Bi₁₂Ta₃WO₂₈ (P1) by r²SCAN → volume 15.0 Å³/atom
TlNbOI₄ (C2) by HSE06 → calculated band gap 0.94 eV
Cu₂NiTeO₆ (I2₁2₁2₁), (100) slab by r2SCAN+U → surface energy 1.38 J/m2
Cr3Si-type Mo₃Si by r²SCAN → shear modulus 141 GPa, Young's modulus 360 GPa; vs experiment: Young's modulus 304.11 GPa
alpha-AgVO₃ by r²SCAN → shear modulus 10 GPa, Young's modulus 27 GPa
K₃SmSb₂O₆ (P3̄m1) by HSE06 (remark: 4f levels left out) → calculated band gap 3.89 eV
ordered In₀.₇₅Ga₀.₂₅Sb (I4̄2m), hydrogen interstitial by r2SCAN+rVV10, against HSE06's band edges → defect's deepest level, from the nearer band edge 0.06 eV, defect's donor level, below the conduction-band bottom 0.06 eV, defect's acceptor level, above the valence-band top 0.36 eV, formation energy of interstitial H⁺ at the valence-band top 1.57 eV
MgAl₂O₄ (P2₁/c) by an optimally tuned hybrid (PBE-based) → calculated excess of the least direct gap over the band gap, by the optimally tuned hybrid 0.09 eV, tuned share of exact exchange at short range 36.9 %, spread of the Wannier function that it's tuned on 0.86 Å²
SiS₂ (P6₃mc) by vdW-DF-cx → density 2.82 g/cm³, energy above competing phases 24 meV/atom; vs experiment: SiS2 (Ibam): density 2.02 g/cm³ (298 K)
SrSiF6 (R-3m) by r²SCAN → mean surface energy of the equilibrium shape 0.39 J/m², share of the equilibrium shape on its main form of face 75 %, flatness of the equilibrium shape 1, elongation of the equilibrium shape 1.94, sphericity of the equilibrium shape 0.85, formation energy of a 5 nm particle -3.769 eV per atom
Bi₂Pt₂O₇ (Fd3̄m) by r²SCAN → volume 12.9 Å³/atom; vs experiment: volume 12.68 Å³/atom (diffraction)
MgGeTeO₆ (P4₂nm) by r²SCAN → net magnetic moment 0.00 μB/atom
Zr₃Pd₄ (R3̄), (011̄2) slab by r2SCAN+rVV10 → surface energy 2.03 J/m2
Na₈Tl₇Ni₈GaF₄₈ (P312), (0001) slab by r²SCAN (remark: may be polar) → surface energy 0.49 J/m2
monoclinic FeAsO₄ (P2₁/c), (011) slab, atoms: as cut by r2SCAN+rVV10 → semilocal ionisation energy 6.40 eV, semilocal electron affinity 4.23 eV
Li3Ag3Sn2 (R3m), (0001) surface by r²SCAN → adsorption energy of H by r2SCAN 0.21 eV, adsorption energy of Cl by r2SCAN -1.82 eV, adsorption energy of H less that of Cl by r2SCAN 2.03 eV
TbNi3Cu2 (P6/mmm) by r²SCAN (remark: 4f levels left out) → calculated band gap 0.00 eV
Ba3Ce2O7 (I4/mmm) by r²SCAN → volume 18.4 Å³/atom
WGe₂ (Pnma), (001) slab by r²SCAN → work function 4.72 eV
Cu₂₄Ta₇PSe₃₂ (P4̄3m) by HSEsol → net magnetic moment 0.00 μB/atom
Te2SeO7 (Pmn21) by HSE06 → calculated least direct gap 4.62 eV, calculated band gap with spin-orbit coupling 4.42 eV
Ru2NbGe (I4/mmm) by r²SCAN → volume 14.7 Å³/atom
HoRh₃As₂ (C2/m), (113̄) slab by r²SCAN → work function 4.37 eV
Hf₂AlN MAX phase (P6₃/mmc) by LDA → formation energy -1.28 eV/atom